Calculated properties

1. dipotassium trisulfide (space group Cmc21): PBEsol static εr 7.7
2. LiC2S2 (space group C2/m): PBEsol static εr 10.0
3. Tl2SiS3 (space group C2/m): PBEsol static εr 22.3
4. In2Ti2O7 (space group C2/m): PBEsol static εr 13.7
5. K2PdF6 (space group Fm-3m): PBEsol static εr 6.4
6. LiTaIrAl (space group F-43m): PBEsol static εr 33.3
7. MgZn5Se6 (space group P3m1): PBEsol static εr 9.8
8. Au3TaS3Te (space group R3m): PBEsol (remark: doubtful) static εr 8.7
9. Fr3CuAg2P2 (space group C2/m): PBEsol (remark: doubtful) static εr 13.7
10. NaSb3O4Br2 (space group Amm2): PBEsol static εr 32.4
11. Li4HF3 (space group Pm-3m): PBEsol static εr 9.7
12. α-quartz silicon(IV) oxide (space group P3221): r2SCAN static εr 4.5 [experimental value: static permittivity 4.3 (quartz, static)]
13. CsPdO6Br (space group P312): PBEsol static εr 8.9
14. LiZrRhGe (space group F-43m): LDA static εr 27.9
15. RbZnCoH6 (space group P312): PBEsol static εr 10.8
16. RbLiSe (space group P4/nmm): PBEsol static εr 8.4
17. YbHOSe (space group P21/m): PBEsol static εr 14.0
18. MgZn3Se4 (space group P-43m): PBEsol static εr 9.5
19. ZnAl2HfN4 (space group I-42m): PBEsol static εr 10.2
20. NaNCO (space group R3m), -2.4% biaxial strain in the (0001) plane: PBEsol static εr 4.3
21. GaBN2 (space group P3m1): PBEsol static εr 10.5
22. dilithium cyanamide (space group I4/mmm), -1% equibiaxial strain in (001): LDA static εr 5.0
23. K2MgGeS4 (space group I-42m): PBEsol static εr 8.0
24. Na5PO4Te (space group P4/nmm): r2SCAN+D4 static εr 6.1
25. CaNb2O6 (space group C2/m): PBEsol static εr 15.9 [experimental value: CaNb2O6 (Pbcn): static permittivity 22.8 (298 K, component 11, at 5-500 kHz)]
26. GaScO3 (space group R3m): PBEsol static εr 36.0
27. calcium thioaluminate (space group I422), +0.8% uniaxial strain parallel to [100]: PBEsol static εr 12.4
28. ZrGe2Si3N8 (space group Cc): PBEsol static εr 10.1
29. potassium aluminium tetrafluoride (space group P4/mbm): PBEsol static εr 8.8
30. defect pyrochlore sodium metatantalate: PBEsol static εr 89.3 [experimental value: NaTaO3 (Pnma): static permittivity 113.8 (polycrystal, microwave measurement at 3.52 GHz)]
31. UCd2O5 (space group C2/c), +1% equibiaxial strain in (001): r2SCAN static εr 14.3
32. Mg3Sc2O6 (space group R3m): PBEsol static εr 14.3